DFT results

* rhombohedral ordered Hg<sub>0.8</sub>Zn<sub>0.2</sub>Se (R3m, rhombohedral): Stillinger-Weber (force field) elastic stiffness constant C<sub>44</sub> 16.51 GPa, Poisson's ratio from the Hill-averaged bulk and shear moduli 0.338, polycrystalline longitudinal elastic wave velocity v<sub>l</sub> 3.228 km/s, S-wave velocity of the polycrystalline material 1.597 km/s, Debye temperature from elastic constants 178.1 K
* wurtzite beryllium sulfide (P6<sub>3</sub>mc, hexagonal), pressure: 20 GPa: GLLB-SC calculated bandgap energy 4.69 eV; vs measured: BeS (F-43m) at ambient pressure: band gap 5.5 eV
* rhombohedral Sn<sub>2</sub>BiTaO<sub>6</sub> (R-3, rhombohedral): DFT-LDA (remark: doubtful: it includes the strain energy of another functional's geometry) E<sub>f</sub> -2.00 eV/atom
* tetragonal ordered Al<sub>0.5</sub>In<sub>0.5</sub> (P4/mmm, tetragonal), +4.5% uniaxial strain parallel to [001]: DFT (PBE) mean transverse normal strain -1.786 %
* tetragonal PtRhAl<sub>4</sub> (P4/mmm, tetragonal), under uniaxial strain of +4.5% in the [100] direction, other dimensions fixed: RPBE mean density of states in a window of roughly ±0.2 eV centred on E<sub>F</sub> 0.429 states/eV per atom
* GeSi4 (R-3m): PET-MAD-S 1.6 (machine-learned potential) volume per atom 20.6 Å³ per atom
* cubic ordered Sn<sub>0.25</sub>Si<sub>0.75</sub>C (P-43m, cubic), +1.6% uniaxial strain parallel to [111]: r2SCAN meta-GGA static dielectric constant κ 11.0
* cubic Co<sub>3</sub>O<sub>4</sub> (cobalt(II,III) oxide) (Fd-3m, cubic): DFT (PBE) (remark: not the ground state) maximum local spin moment 2.348 μB; vs measured: ordered moment 3.26 μB (spinel, for Co, 4.2 K, Co2+ on tetrahedral A sites)
* SnSi4C5 (P3m1): DFT (PBEsol) (remark: without LO-TO splitting) highest Γ-point phonon frequency 916 1/cm
* trigonal Ga<sub>2</sub>AlAs<sub>3</sub> (P3m1, trigonal), +2% uniaxial strain parallel to [11-20]: DFT (PBEsol) lowest zone-centre optic mode frequency (negative when imaginary) 53.12 1/cm
* HfTi3O8 (P2/m), -1.5% biaxial strain in the (100) plane: DFT-LDA maximum first-shell bond length around oxygen 2.064 angstrom, lattice strain perpendicular to the (100) planes 1.934 %
* hexagonal Ti<sub>2</sub>Al<sub>3</sub>C<sub>4</sub> (P6<sub>3</sub>/mmc, hexagonal): PET-MAD-S 1.6 (machine-learned potential) Hill shear modulus 144.9 GPa, E<sub>VRH</sub> 340.4 GPa, elastic stiffness constant C<sub>11</sub> 388.1 GPa, elastic stiffness constant C<sub>12</sub> 122.2 GPa, elastic stiffness constant C<sub>13</sub> 65.95 GPa, elastic stiffness constant C<sub>33</sub> 305.1 GPa
* monoclinic Sc<sub>5</sub>AlN<sub>6</sub> (C2/m, monoclinic), +0.5% uniaxial strain parallel to [100]: MACE-MPA-0 (machine-learned potential) volume per atom 11.1 Å³ per atom
* rock-salt LuSe (Fm-3m): PET-OMAD-S (machine-learned potential) E<sub>f</sub> -1.49 eV/atom
* rhombohedral Li<sub>5</sub>NCl<sub>2</sub> (R-3m, rhombohedral), -1.5% uniaxial strain parallel to [1-100]: DFT (PBEsol) (remark: without LO-TO splitting) highest Γ-point phonon frequency 653 1/cm
* tetragonal BaMn<sub>2</sub>SnO<sub>6</sub> (P4/mmm, tetragonal), pressure: 6 GPa: DFT-LDA mean density of states in a window of roughly ±0.2 eV centred on E<sub>F</sub> 0.268 states/eV per atom, electron spin polarization in an energy window around E<sub>F</sub> 34.92 %, maximum local spin moment 2.661 μB
* orthorhombic TiSiO<sub>4</sub> (titanium orthosilicate) (Cmmm, orthorhombic): RPBE m<sub>e</sub>* 0.83 m_0
* rock-salt lanthanum monoselenide, pressure: 6 GPa: DFT (PBEsol) mean density of states in a window of roughly ±0.2 eV centred on E<sub>F</sub> 0.536 states/eV per atom, mean carrier speed at the Fermi energy 7.504 10⁵ m/s
* Fe2HfSi2 (Pbcm), -1.5% biaxial strain in the (100) plane: DFT (PBE) volume per atom 12.8 Å³ per atom
* BaCuNiSb2 (I-4m2): DFT (PBE) E<sub>f</sub> -0.47 eV/atom
* spinel LiTi<sub>2</sub>O<sub>4</sub> (Fd-3m, cubic), (001) plane strained biaxially by +1.5%: RPBE volume per atom 11.3 Å³ per atom; vs measured: unstrained LiTi2O4 (Fd-3m): volume 10.55 Å³/atom (diffraction)
* zinc-blende aluminum arsenide (F-43m, cubic), (110) plane strained biaxially by -4.5%: DFT (PBEsol) volume per atom 21.6 Å³ per atom; vs measured: unstrained AlAs (F-43m): volume 22.67 Å³/atom (diffraction)
* hexagonal Mg<sub>2</sub>SbI (P-6m2, hexagonal), pressure: 0.5 GPa: r2SCAN meta-GGA calculated bandgap energy 0.21 eV
* trigonal LaYAl<sub>2</sub>O<sub>6</sub> (P-3m1, trigonal): DFT (PBEsol) E<sub>f</sub> -3.20 eV/atom